DFT results

We ran r2SCAN on Mg2As2O7 (magnesium pyroarsenate) (space group P21/c, no. 14) and found that its volume is 11 Å³/atom. As measured, Mg2As2O7 (C2/m) has a volume of 11.77 Å³/atom (diffraction).
When the (110) surface of BaPtSi (space group P213) is calculated with PBEsol, the surface energy is 1.0 J/m2.
We ran r2SCAN on Sc2Ti6WN9 (space group P1) and found that its volume is 10 Å³/atom.
When the (10-14) face of ilmenite-type magnesium metagermanate is calculated with r2SCAN, the surface energy is 1.4 J/m2.
When TiBr3 (titanium tribromide) (space group Fddd, no. 70) is calculated with rev-vdW-DF2, the density is 4.47 g/cm³ and the states at Fermi level is 0.62 per eV per atom. In experiments on TiBr3 (phase not stated), the density is 4.24 g/cm³ (293 K, pycnometry).
We ran r2SCANh on La6Cu7GaO14 (space group R-3, no. 148) and found that its net moment is 0.0 μB/atom.
We ran HSE06 on Y2O2(SO4) (yttrium oxysulfate) (space group C2/c, no. 15) and found that its computed band gap is 7.0 eV.
We ran r2SCAN on the (111) surface of HfNiPd (space group P4/nmm) (no spin) and found that its work function is 4.0 eV.
We ran r2SCAN on RbTl3Cr2V2Cl10F2 (space group P1) (remark: the magnetic order is undecided) and found that its net moment is 0.0 μB/atom.
When the (001) face of perovskite strontium hafnium sulfide (space group Pnma, no. 62) is calculated with r2SCAN, the surface energy is 0.7 J/m2.
We ran r2SCAN on Mg17Zn5Ga2Se24 (space group Pm) and found that its energy of formation is -1.2 eV/atom.
We ran HSE06 on RhTi3V4S14 (space group P3, no. 143) and found that its computed least direct gap is 0.70 eV.
When LuIn3O6 (space group Ia-3) is calculated with r2SCAN, the energy of formation is -2.3 eV/atom.
When Sr6SnO8 (space group Fm-3m, no. 225) is calculated with HSE06, the computed least direct gap is 4.05 eV.
When HgMnTeO6 (space group P321, no. 150) is calculated with r2SCAN+U, the density is 7.45 g/cm³ and the energy above competing phases is 75 meV/atom.
When ordered CsMo3Te1.5Se1.5 (space group P-6, no. 174) is calculated with r2SCAN+rVV10, the volume is 28 Å³/atom.
We ran r2SCAN on AgCuO2 (space group C2/m, no. 12) and found that its energy of formation is -0.5 eV/atom.
We ran r2SCAN on the (103) face of CaFe2Si2 (space group I4/mmm, no. 139) and found that its work function is 3.8 eV.
When Heusler MgPd2Sb is calculated with r2SCAN+rVV10, the volume is 17 Å³/atom.
When Nb29N49 (space group Cm, no. 8) is calculated with PBEsol, the energy of formation is -0.9 eV/atom.
When Sc2Nb3Si4 (space group P21/c, no. 14) is calculated with r2SCAN, the density is 5.28 g/cm³, the energy above competing phases is -83 meV/atom, the cohesive energy is 5.98 eV/atom and the states at Fermi level is 0.42 per eV per atom.
We ran HSE06 on Hf3AsN3 (space group P-31m, no. 162) and found that its computed band gap is 0.0 eV.
We ran r2SCAN on Sc4AsSe3 (space group P-3m1, no. 164) and found that its bulk modulus is 89 GPa.
When SrTiF6 (space group Fm-3m) is calculated with r2SCAN, the net moment is 0.0 μB/atom.
When the (201) face of Mg16Sb8N23F (space group P1, no. 1) is calculated with r2SCAN, the surface energy is 1.4 J/m2.
We ran r2SCAN on the (001) face of K2Cu2TiS4 (space group P42/mcm, no. 132) (remark: may be polar) and found that its surface energy is 0.9 J/m2.
We ran r2SCAN on the (21-30) face of Hf5Si3B (space group P63/mcm, no. 193) and found that its surface energy is 2.1 J/m2.
When BiSbTeSe2 (space group R3m, no. 160) is calculated with HSE06 with spin-orbit coupling, the computed band gap is 0.1 eV. In experiments on BiSbTeSe2 (alloy, R-3m), the band gap is 0.16 eV (300 K, onset of infrared transmittance).
We ran r2SCAN on W2Ni3Si (space group R-3m) and found that its density is 13.18 g/cm³, its energy above competing phases is -19 meV/atom, its cohesive energy is 6.07 eV/atom and its states at Fermi level is 0.56 per eV per atom.
We ran HSEsol on Cs3AuI2 (space group P-3m1) and found that its computed band gap is 3.7 eV.
We ran r2SCAN on Ca15AgGe16N32 (space group I-4) and found that its largest atomic moment is 0.23 μB, its magnetisation is 0.00 T and its lead of parallel spins over the best other order is -3 meV per magnetic atom.
We ran r2SCAN on Ta3Co3GaSn2 (space group Imm2) and found that its density is 11.31 g/cm³, its energy above competing phases is 100 meV/atom, its cohesive energy is 5.46 eV/atom and its states at Fermi level is 0.76 per eV per atom.